DFT results

compound  space group  case  functional  remark  calculated band gap [eV]  measured
NaPbCoH6  F-43m  -  PBEsol+SOC  -  1.1  -
monoclinic Ca₄SbBr₅  C2/m  -  rSCAN  -  1.7  -
orthorhombic AlSF  Amm2  -  B3PW91  -  4.4  -
orthorhombic GaNbF₈  Cmmm  -  HSE  -  5.4  -
MgCu2SiSSe3  Cm  -0.8% biaxial strain in the (001) plane  HSE  -  2.2  -
orthorhombic ZrSc₂Pt₃Hg₃  Amm2  at the lattice parameters of ZrSc₂Pt₃Zn₃  HSE  -  0.0  -
trigonal InCdTiCl₆  P312  -  r²SCAN  -  0.5  -
AuPdNiGa  Pmmm  -  GGA-PBEsol  doubtful: it relaxed to a cell whose proportions differ from the given one's by over 8%  0.0  -
ScTa6Nb2  P-3m1  -  WC  -  0.0  -
monoclinic Sc₃WN₄  P2/c  -  GGA-PBEsol  -  0.0  -
tetragonal In₂AlTe₄  I4̄  -  r²SCAN  -  0.0  -
tetragonal SrCrO₂  P4/mmm  -  PBE0  -  2.9  -
NaCl-type GaAs  -  at the lattice parameters of GaP  HSE  -  0.0  unstrained GaAs (sphalerite, F-43m): band gap = 1.42 eV (298 K)
rhombohedral Zn₃InAlS₆  R3  at the lattice parameters of Zn₃InAlSe₆  evGW0@PBEsol  -  2.9  -
tetragonal Ta₂V₂HfCr₇Mo₄  I4̄2m  -  SCAN  -  0.0  -
Tl3AsS3  R3m  +1.6% biaxial strain in the (0001) plane  GW (G0W0 from PBE)  -  1.3  -
Cd5HgS3Te3  Cm  +1.6% biaxial strain in the (001) plane  HSE  -  1.1  -
Li3MoO3H3  R3  -  vdW-DF  -  2.8  -
rhombohedral Ag₂TiWO₆  R3  -  r2SCAN+rVV10  -  2.4  -
orthorhombic Sr₂PdPtAu₂Al₄  Amm2  at the lattice parameters of Ca₂PdPtAu₂Al₄  HSE  -  0.0  -
trigonal Hg₃Cd₃SSe₅  P3m1  -  HSE  -  0.6  -
orthorhombic C₄H₁₀N₂O₄  P2₁2₁2₁  under biaxial strain of -1.5% in the (001) plane  DD-RSH-CAM  -  9.7  unstrained C4H10N2O4 (P212121): optical gap = 5.1 eV (single crystal, UV-vis absorbance and diffuse reflectance edge)
orthorhombic CaLaAgS₂Se  Cmcm  -  OFR2  -  1.9  -
CrAs2  Pnnm  spins parallel  GGA-PBEsol  -  0.0  -